Ba$_2$Y$_2$Ag$_2$SeS$_5$ in Cm
functional: r²SCAN
crystallographic density D$_x$: 4.972 g/cc
mean nearest-neighbour (NN) spacing: 2.764 Å
a-axis lattice constant: 17.58 Å
b: 4.091 Å
c: 8.656 Å
β angle of the conventional unit cell: 103.2 °

YNaO$_2$ in C2/m
functional: r²SCAN
crystallographic density D$_x$: 4.333 g/cc
mean nearest-neighbour (NN) spacing: 2.345 Å
a-axis lattice constant: 5.894 Å
b: 3.403 Å
c: 5.837 Å
β angle of the conventional unit cell: 109.6 °

stannite Cu2CdSiTe4 in I-42m
functional: r²SCAN
crystallographic density D$_x$: 5.768 g/cc
mean nearest-neighbour (NN) spacing: 2.595 Å
a-axis lattice constant: 6.147 Å
c: 11.86 Å
mean distance between the cadmium site and the 4 closest atoms: 2.841 Å
measured: density 5.86 g/cm³ (stannite, 300 K, X-ray), a = 6.12, c = 11.79 Å (tetragonal)

PbGe in Pmma
functional: r²SCAN
crystallographic density D$_x$: 7.290 g/cc
mean nearest-neighbour (NN) spacing: 2.642 Å
a-axis lattice constant: 4.184 Å
b: 4.538 Å
c: 6.714 Å
mean distance between the lead site and the 4 closest atoms: 2.882 Å

Sr$_2$PdIn$_3$ in Cm
functional: r²SCAN
crystallographic density D$_x$: 6.259 g/cc
mean nearest-neighbour (NN) spacing: 2.973 Å
a-axis lattice constant: 11.37 Å
b: 4.834 Å
c: 7.918 Å
β angle of the conventional unit cell: 130.2 °

Co$_2$NiIn$_2$ in R3m
functional: r²SCAN
crystallographic density D$_x$: 9.071 g/cc
mean nearest-neighbour (NN) spacing: 2.584 Å
a-axis lattice constant: 4.312 Å
c: 13.85 Å
mean distance between the indium site and the 14 closest atoms: 2.867 Å

YNbAl$_4$ in F$\bar{4}$3m
functional: r²SCAN
crystallographic density D$_x$: 4.495 g/cc
mean nearest-neighbour (NN) spacing: 2.809 Å
a-axis lattice constant: 7.537 Å
mean distance between the yttrium site and the 16 closest atoms: 3.161 Å

Sc$_3$Au$_2$Zn in P4/mmm
functional: PBEsol
crystallographic density D$_x$: 8.852 g/cc
mean nearest-neighbour (NN) spacing: 2.882 Å
a-axis lattice constant: 3.363 Å
c: 9.853 Å
mean distance between the gold site and the 8 closest atoms: 2.900 Å

BaTa$_2$S$_6$ in P$\bar{3}$1m
functional: HSE06
crystallographic density D$_x$: 4.805 g/cc
mean nearest-neighbour (NN) spacing: 2.520 Å
a-axis lattice constant: 6.399 Å
c: 6.740 Å
mean distance between the sulfur site and the 2 closest atoms: 2.435 Å

GaAl$_6$As$_5$Bi$_2$ in R3m
functional: r²SCAN
crystallographic density D$_x$: 4.797 g/cc
mean nearest-neighbour (NN) spacing: 2.496 Å
a-axis lattice constant: 4.148 Å
c: 71.40 Å
mean distance between the bismuth site and the 4 closest atoms: 2.663 Å

ZrPdSi in Pnma
functional: r²SCAN
crystallographic density D$_x$: 7.606 g/cc
mean nearest-neighbour (NN) spacing: 2.578 Å
a-axis lattice constant: 6.638 Å
b: 3.900 Å
c: 7.615 Å
mean distance between the palladium site and the 4 closest atoms: 2.519 Å
measured: a = 6.59, b = 3.89, c = 7.57 Å (quoted from experiment, on the paper's own axes)

Heusler VFe$_2$Ga
functional: PBEsol
crystallographic density D$_x$: 8.582 g/cc
mean nearest-neighbour (NN) spacing: 2.444 Å
a-axis lattice constant: 5.645 Å
mean distance between the iron site and the 8 closest atoms: 2.444 Å
measured: a = 5.776 Å (L2_1)

YLuZr in P3m1
functional: PBEsol
crystallographic density D$_x$: 7.465 g/cc
mean nearest-neighbour (NN) spacing: 3.232 Å
a-axis lattice constant: 3.331 Å
c: 8.220 Å
mean distance between the lutetium site and the 12 closest atoms: 3.358 Å

CaCrOTe in Pmn2$_1$
functional: PBEsol
crystallographic density D$_x$: 4.920 g/cc
mean nearest-neighbour (NN) spacing: 2.152 Å
a-axis lattice constant: 3.714 Å
b: 6.561 Å
c: 13.06 Å
mean distance between the tellurium site and the 3 closest atoms: 2.743 Å

InAl$_3$N$_3$As in Pm
functional: r²SCAN
crystallographic density D$_x$: 4.597 g/cc
mean nearest-neighbour (NN) spacing: 1.979 Å
a-axis lattice constant: 5.647 Å
b: 3.391 Å
c: 5.898 Å
β angle of the conventional unit cell: 90.00 °

Cs$_2$TaOBr$_5$ in I4mm
functional: r²SCAN
crystallographic density D$_x$: 4.557 g/cc
mean nearest-neighbour (NN) spacing: 2.675 Å
a-axis lattice constant: 7.483 Å
c: 11.22 Å
mean nearest-neighbour distance of Br: 2.624 Å

Ir5Ru3 in P4/mmm
functional: r²SCAN
crystallographic density D$_x$: 18.84 g/cc
mean nearest-neighbour (NN) spacing: 2.680 Å
a-axis lattice constant: 2.699 Å
c: 15.31 Å
mean distance between the ruthenium site and the 12 closest atoms: 2.691 Å

Nb3ReS8 in R3m
functional: r2SCAN+D3(BJ)
crystallographic density D$_x$: 5.336 g/cc
mean nearest-neighbour (NN) spacing: 2.416 Å
a-axis lattice constant: 6.550 Å
c: 18.12 Å
mean distance between the rhenium site and the 6 closest atoms: 2.403 Å

Ga3InNAs3 in Pmm2
functional: r²SCAN
crystallographic density D$_x$: 5.668 g/cc
mean nearest-neighbour (NN) spacing: 2.331 Å
a-axis lattice constant: 3.879 Å
b: 3.882 Å
c: 10.95 Å
mean distance between the indium site and the 4 closest atoms: 2.574 Å

cubic mercuric telluride in F$\bar{4}$3m, (110)-plane biaxial strain: +0.5%
functional: r²SCAN
crystallographic density D$_x$: 7.633 g/cc
mean nearest-neighbour (NN) spacing: 2.851 Å
shortest Hg nearest-neighbour distance: 2.851 Å
longest Hg–X distance (X = first-shell neighbor): 2.853 Å
strain along the (110) plane normal: -0.499 %
measured: unstrained HgTe (coloradoite, F-43m): density 8.04 g/cm³

KCsMg$_2$P$_2$ in P4mm
functional: r²SCAN
crystallographic density D$_x$: 2.837 g/cc
mean nearest-neighbour (NN) spacing: 2.915 Å
a-axis lattice constant: 4.469 Å
c: 8.281 Å
mean distance between the cesium site and the 9 closest atoms: 3.710 Å

low-cristobalite gallium orthophosphate
functional: r²SCAN
crystallographic density D$_x$: 3.262 g/cc
mean nearest-neighbour (NN) spacing: 1.580 Å
a-axis lattice constant: 6.964 Å
b: 6.988 Å
c: 6.891 Å
mean distance between the phosphorus site and the 4 closest atoms: 1.531 Å
measured: density 3.26 g/cm³ (orthorhombic (pseudotetragonal), metastable modification, X-ray density), a = 6.967, b = 6.967, c = 6.866 Å (diffraction, on the paper's own axes)

TaNb$_3$C$_2$P$_2$ in P3m1
functional: r²SCAN
crystallographic density D$_x$: 8.321 g/cc
mean nearest-neighbour (NN) spacing: 2.310 Å
a-axis lattice constant: 3.302 Å
c: 11.54 Å
mean distance between the tantalum site and the 3 closest atoms: 2.211 Å

Zr$_2$Cu$_4$ZnAl in P$\bar{3}$m1
functional: r²SCAN
crystallographic density D$_x$: 7.240 g/cc
mean nearest-neighbour (NN) spacing: 2.553 Å
a-axis lattice constant: 4.203 Å
c: 7.932 Å
mean distance between the copper site and the 11 closest atoms: 2.678 Å

LiSnN in P6$_3$mc
functional: HSE06
crystallographic density D$_x$: 5.136 g/cc
mean nearest-neighbour (NN) spacing: 2.190 Å
a-axis lattice constant: 3.233 Å
c: 9.974 Å
mean distance between the tin site and the 3 closest atoms: 2.185 Å

La$_2$Ba$_2$S$_3$OCl$_2$ in Pm
functional: PBEsol
crystallographic density D$_x$: 3.815 g/cc
mean nearest-neighbour (NN) spacing: 2.734 Å
a-axis lattice constant: 6.719 Å
b: 4.530 Å
c: 10.52 Å
β angle of the conventional unit cell: 91.47 °

NaK$_3$ZrSe$_4$ in P$\bar{4}$3m
functional: r²SCAN
crystallographic density D$_x$: 1.981 g/cc
mean nearest-neighbour (NN) spacing: 2.933 Å
a-axis lattice constant: 7.713 Å
mean distance between the potassium site and the 4 closest atoms: 3.166 Å

ZrCuGa$_2$ in P4/nmm
functional: r²SCAN
crystallographic density D$_x$: 7.390 g/cc
mean nearest-neighbour (NN) spacing: 2.675 Å
a-axis lattice constant: 3.934 Å
c: 8.544 Å
average distance from the Ga site to its first coordination shell: 2.781 Å

NaLiSn$_2$F$_6$ in R3
functional: PBEsol
crystallographic density D$_x$: 4.160 g/cc
mean nearest-neighbour (NN) spacing: 2.085 Å
a-axis lattice constant: 5.955 Å
c: 14.87 Å
mean distance between the fluorine site and the 4 closest atoms: 2.306 Å

GdOBr in P4/nmm
functional: PBEsol
crystallographic density D$_x$: 6.719 g/cc
mean nearest-neighbour (NN) spacing: 2.304 Å
a-axis lattice constant: 4.395 Å
c: 6.478 Å
mean distance between the bromine site and the 8 closest atoms: 3.022 Å
measured: a = 3.895, c = 8.116 Å

Ru3PdAl4 in Im-3m
functional: r²SCAN
crystallographic density D$_x$: 8.032 g/cc
mean nearest-neighbour (NN) spacing: 2.590 Å
a-axis lattice constant: 5.982 Å
Pd–neighbour distance averaged over the 8 closest atoms: 2.590 Å
Ru–neighbour distance averaged over the 8 closest atoms: 2.590 Å

YCu$_2$GeP in I4mm
functional: r²SCAN
crystallographic density D$_x$: 6.661 g/cc
mean nearest-neighbour (NN) spacing: 2.508 Å
a-axis lattice constant: 3.979 Å
c: 10.07 Å
mean distance between the copper site and the 4 closest atoms: 2.390 Å